Calculated properties

Formula; Symmetry; Case; lab value; Functional; Remark; Result
Ca2MgZnN; P4/mmm; -; -; DFT-r2SCAN; -; "lattice constant a 4.925 Å; lattice constant c 4.207 Å; density 2.992 g/cm³; mean distance to the nearest neighbour 2.474 Å"
Sc4Ir2Zn; R-3m; -; -; DFT-r2SCAN; -; "lattice constant a 4.586 Å; lattice constant c 21.98 Å; density 7.834 g/cm³; mean distance to the nearest neighbour 2.742 Å"
V5Te8; C2/m; -; -; DFT-PBEsol; -; "lattice constant a 12.21 Å; lattice constant b 7.690 Å; lattice constant c 8.824 Å; density 6.989 g/cm³; mean distance to the nearest neighbour 2.658 Å; β of the conventional cell 133.0 °"
HfZr2TiN4; Pmmm; -; -; DFT-r2SCAN; -; "lattice constant a 3.187 Å; lattice constant b 4.495 Å; lattice constant c 6.365 Å; density 8.467 g/cm³; mean distance to the nearest neighbour 2.236 Å"
KLiZn3O4; Cm; +1% biaxial strain in the (001) plane; -; DFT-r2SCAN; -; "lattice constant a 11.64 Å; lattice constant b 3.355 Å; lattice constant c 8.090 Å; density 4.553 g/cm³; mean distance to the nearest neighbour 2.032 Å; shortest distance from K to its first shell of neighbours 2.821 Å"
Pb2HgS2Cl2; C2/m; -; -; DFT-r2SCAN; -; "lattice constant a 14.20 Å; lattice constant b 4.220 Å; lattice constant c 8.518 Å; density 5.993 g/cm³; mean distance to the nearest neighbour 2.677 Å; β of the conventional cell 125.5 °"
CaCuO2; Cmmm; at 16 GPa; -; DFT-r2SCAN; -; "lattice constant a 5.270 Å; lattice constant b 10.74 Å; lattice constant c 2.974 Å; density 5.350 g/cm³; mean distance to the nearest neighbour 2.010 Å; shortest distance from Ca to its first shell of neighbours 2.344 Å"
Al5B2P2As5; R3m; +1% biaxial strain in the (0001) plane; -; DFT-r2SCAN; -; "lattice constant a 3.838 Å; lattice constant c 65.60 Å; density 3.531 g/cm³; mean distance to the nearest neighbour 2.287 Å; shortest distance from P to its first shell of neighbours 2.292 Å; longest distance from P to its first shell of neighbours 2.368 Å"
TaTi2S2Se4; Cm; -0.5% biaxial strain in the (001) plane; -; r2SCAN+D3(BJ); -; "lattice constant a 5.994 Å; lattice constant b 10.38 Å; lattice constant c 6.057 Å; density 5.789 g/cm³; mean distance to the nearest neighbour 2.480 Å; shortest distance from Ta to its first shell of neighbours 2.428 Å"
FeRuGa; Amm2; -; -; DFT-PBEsol; -; "lattice constant a 4.106 Å; lattice constant b 2.935 Å; lattice constant c 12.41 Å; density 10.06 g/cm³; mean distance to the nearest neighbour 2.492 Å"
delta-MoN; P63mc; at 5 GPa; "MoN (hexagonal) at ambient pressure: density 9.2 g/cm³ (298 K); MoN (hexagonal, N superlattice, P63mc) at ambient pressure: a = 5.725, c = 5.608 Å"; DFT-r2SCAN; -; "lattice constant a 5.714 Å; lattice constant c 5.629 Å; density 9.178 g/cm³; mean distance to the nearest neighbour 2.138 Å; shortest distance from Mo to its first shell of neighbours 2.125 Å; longest distance from Mo to its first shell of neighbours 2.212 Å"
C2H8CoN2O4Te2; P21/c; at 8 GPa; -; r2SCAN+rVV10; -; "lattice constant a 7.248 Å; lattice constant b 9.336 Å; lattice constant c 5.979 Å; density 3.693 g/cm³; mean distance to the nearest neighbour 1.175 Å; mean distance from the Co site to its 6 nearest neighbours 2.054 Å"
Ge5Si10C; P3m1; -1% biaxial strain in the (0001) plane; -; DFT-r2SCAN; -; "lattice constant a 3.765 Å; lattice constant c 25.25 Å; density 3.513 g/cm³; mean distance to the nearest neighbour 2.280 Å; shortest distance from Si to its first shell of neighbours 1.925 Å; longest distance from Si to its first shell of neighbours 2.417 Å"
ordered VNbS2.5Se1.5; Pm; no spin; -; rev-vdW-DF2; -; "lattice constant a 5.742 Å; lattice constant b 3.312 Å; lattice constant c 11.96 Å; density 4.998 g/cm³; mean distance to the nearest neighbour 2.419 Å"
CdZrO3; Pnma; at 10 GPa; -; DFT-HSE06; -; "lattice constant a 5.613 Å; lattice constant b 7.892 Å; lattice constant c 5.429 Å; density 6.949 g/cm³; mean distance to the nearest neighbour 2.102 Å; shortest distance from O to its first shell of neighbours 2.064 Å"
Mn2FeCoC4; I-4; -2.4% uniaxial strain along [001]; -; DFT-PBEsol; -; "lattice constant a 4.273 Å; lattice constant c 8.258 Å; density 6.006 g/cm³; mean distance to the nearest neighbour 1.822 Å; shortest distance from Fe to its first shell of neighbours 1.815 Å; longest distance from Fe to its first shell of neighbours 1.815 Å"
InGa3Al4N2P6; Cm; -; -; DFT-r2SCAN; -; "lattice constant a 25.50 Å; lattice constant b 3.734 Å; lattice constant c 6.516 Å; density 3.574 g/cm³; mean distance to the nearest neighbour 2.241 Å; β of the conventional cell 104.7 °"
SnC2O4; C2/c; -; a = 10.33, b = 5.48, c = 8.2 Å (powder X-ray diffraction, on the paper's own axes); r2SCAN+rVV10; -; "lattice constant a 10.25 Å; lattice constant b 5.391 Å; lattice constant c 8.094 Å; density 3.722 g/cm³; mean distance to the nearest neighbour 1.398 Å; β of the conventional cell 124.5 °"
Fe3PtPdNi7; Pmmm; -; -; DFT-r2SCAN; -; "lattice constant a 3.662 Å; lattice constant b 3.674 Å; lattice constant c 10.50 Å; density 10.35 g/cm³; mean distance to the nearest neighbour 2.494 Å; shortest distance from Pd to its first shell of neighbours 2.594 Å"
K3MgZn2As3O12; C2; -; -; DFT-PBEsol; -; "lattice constant a 17.66 Å; lattice constant b 7.763 Å; lattice constant c 5.587 Å; density 3.150 g/cm³; mean distance to the nearest neighbour 1.880 Å; β of the conventional cell 108.4 °"
Hf3Co2NiSi3; P3m1; -; -; DFT-r2SCAN; -; "lattice constant a 3.931 Å; lattice constant c 10.79 Å; density 9.155 g/cm³; mean distance to the nearest neighbour 2.432 Å"
ordered Ga0.25Sc0.25Al0.5N; I-4m2; -; -; DFT-HSE06; -; "lattice constant a 4.259 Å; lattice constant c 8.285 Å; density 4.965 g/cm³; mean distance to the nearest neighbour 2.020 Å"
AlBiS; C2/m; -; -; r2SCAN+D3(BJ); doubtful; lattice constant a 12.32 Å
C6H13ClN2; Cmc21; at 1 GPa; C6H13ClN2 (Cmc21): a = 7.368, b = 10.076, c = 10.227 Å (295 K, diffraction, on the paper's own axes); r2SCAN+D3(BJ); doubtful: two programs disagree under rVV10; lattice constant a 6.894 Å
Eu3Pt2Al7; R-3m; -; -; PBE+U; -; "lattice constant a 5.735 Å; lattice constant c 26.37 Å"
Mn3Pd7; C2/m; no spin; -; DFT-PBEsol; -; "lattice constant a 13.77 Å; lattice constant b 3.684 Å; lattice constant c 5.419 Å; density 11.19 g/cm³; mean distance to the nearest neighbour 2.520 Å"
TlSbP2S6; P21; -; a = 6.596, b = 7.588, c = 9.669 Å (293 K, powder X-ray diffraction, on the paper's own axes); DFT-HSE06; -; "lattice constant a 6.681 Å; lattice constant b 8.023 Å; lattice constant c 9.812 Å; density 3.668 g/cm³; mean distance to the nearest neighbour 2.189 Å; β of the conventional cell 92.07 °"
α-HgS; -; at 1.5 GPa; "HgS (P3121) at ambient pressure: a = 4.145, c = 9.496 Å; HgS (alpha, P3121) at ambient pressure: density 8.1 g/cm³ (298 K)"; HSE06+D3; -; "lattice constant a 4.144 Å; lattice constant c 9.448 Å; density 8.248 g/cm³; mean distance to the nearest neighbour 2.380 Å; shortest distance from S to its first shell of neighbours 2.380 Å; longest distance from S to its first shell of neighbours 2.380 Å"
HMnOI; Pmc21; -3% biaxial strain in the (010) plane; -; DFT-r2SCAN; -; "lattice constant a 3.653 Å; lattice constant b 6.667 Å; lattice constant c 10.71 Å; density 5.064 g/cm³; mean distance to the nearest neighbour 1.736 Å; shortest distance from I to its first shell of neighbours 2.773 Å"
C18H12N2O2; P-1; -; a = 3.817, b = 6.516, c = 13.531 Å (single crystal, 293 K, single-crystal X-ray diffraction, on the paper's own axes); rVV10; -; "lattice constant a 3.763 Å; lattice constant b 6.294 Å; lattice constant c 13.58 Å; density 1.495 g/cm³; mean distance to the nearest neighbour 1.158 Å"
Bi2O3; P-421c; -0.5% biaxial strain in the (001) plane; "unstrained Bi2O3 (β, P-421c): a = 7.743, c = 5.631 Å; unstrained Bi2O3 (β, tetragonal, P-421c): density 9.14 g/cm³"; DFT-r2SCAN; -; "lattice constant a 7.812 Å; lattice constant c 5.637 Å; density 8.997 g/cm³; mean distance to the nearest neighbour 2.119 Å; shortest distance from O to its first shell of neighbours 2.110 Å; longest distance from O to its first shell of neighbours 2.394 Å"
CoNi3Si8; Cmmm; +0.75% biaxial strain in the (010) plane; -; DFT-r2SCAN; -; "lattice constant a 7.615 Å; lattice constant b 10.61 Å; lattice constant c 3.810 Å; density 4.961 g/cm³; mean distance to the nearest neighbour 2.303 Å; shortest distance from Co to its first shell of neighbours 2.290 Å"